Simulation summary

[PBEsol] InAlPAs in Cc: lattice parameter a = 8.162 angstrom, lattice parameter b = 8.161 angstrom, lattice parameter c = 7.034 angstrom
[r²SCAN+D3(BJ)] Li₃Bi (lithium bismuthide) in P6₃/mmc, (0001)-oriented surface, 17.0 Å slab: VBM depth below vacuum = 3.1 eV; vs experimental value: Li3Bi (Fm-3m): ionisation energy 3.6 eV (photoemissive threshold)
[SCAN] Ta₂MoWS₈, ultrathin sheet (remark: doubtful: it includes the strain energy of another functional's geometry): enthalpy of mixing from the two-dimensional end members TaWS₄ and TaMoS₄ of the same structure type = -0.874 meV per atom
[PBE] Hf₂CS in R3̄m, phosphorus-for-sulfur substitution (PS), substitution level 1/7: D(E) averaged from about 0.4 eV below to about 0.4 eV above E_F = 0.254 states/eV per atom
[r²SCAN+rVV10] CdMnSe₂ in Cm: maximum local spin moment = 4.303 Bohr magnetons
[PET-OMat-S (machine-learned potential)] WGeSi in Cmcm, (001) surface, 4.6 Å film: specific surface energy = 1.6 J/m²
[PBE+D3(BJ)] ordered W₀.₇₅Mo₀.₂₅Se₂ in P6̄m2: lattice parameter a = 3.280 angstrom, lattice parameter c = 25.55 angstrom
[PBEsol] wurtzite MgTe in P63mc: formation energy = -0.8 eV/atom; vs experimental value: formation enthalpy -208 kJ/mol, or -1.08 eV/atom (powder, tabulated experimental enthalpy)
[PBE] (010) Ta₃CN₂ surface in Amm2, 18.3 Å slab: E_vac − E_F = 4.1 eV
[revPBE] Co (cobalt) in Fm3̄m, (111)-oriented surface, 16.0 Å slab: D(E) averaged from about 0.2 eV below to about 0.2 eV above E_F = 0.986 states/eV per atom, spin polarization around the Fermi energy = -69.62 %, maximum local spin moment = 1.707 Bohr magnetons
[PET-OMat-S (machine-learned potential)] Co₃NiSi₈ in Cmmm, neutral hydrogen interstitial defect (Hᵢ), 24-atom supercell, referenced to the pure elements: E_form = 1.0 eV
[PBE] rock salt lead selenide in Fm3̄m, neutral selenium-on-lead antisite (SePb), periodic cell with 32 atoms: mean radial displacement of the defect's first coordination shell (positive outward) = -0.055 angstrom, maximum host-atom displacement Δr_max = 0.055 angstrom
[BKS (force field)] moganite (SiO2) in C2/c, (001) surface, 13.7 Å film (remark: doubtful): specific surface energy = 3.1 J/m²; vs experimental value: SiO2 (amorphous): mean surface energy 0.26 J/m² (296 K, total surface energy (enthalpy), heat of solution)
[PBE] VNbN2 in P3m1, (11-20) surface, 9.3 Å film: E_vac − E_F = 3.8 eV
[RPBE] ZrSiC2 in P3m1, P substituting for C (site 6 of 6), 1 in 18 (remark: doubtful: it includes the strain energy of another functional's geometry): substitution energy E_sub = -0.8 eV
[PBE] CrB-type strontium monosilicide: formation energy = -0.5 eV/atom; vs experimental value: formation enthalpy -103.4 kJ/mol, or -0.5358 eV/atom (powder, 298 K, Knudsen effusion mass spectrometry and weight loss)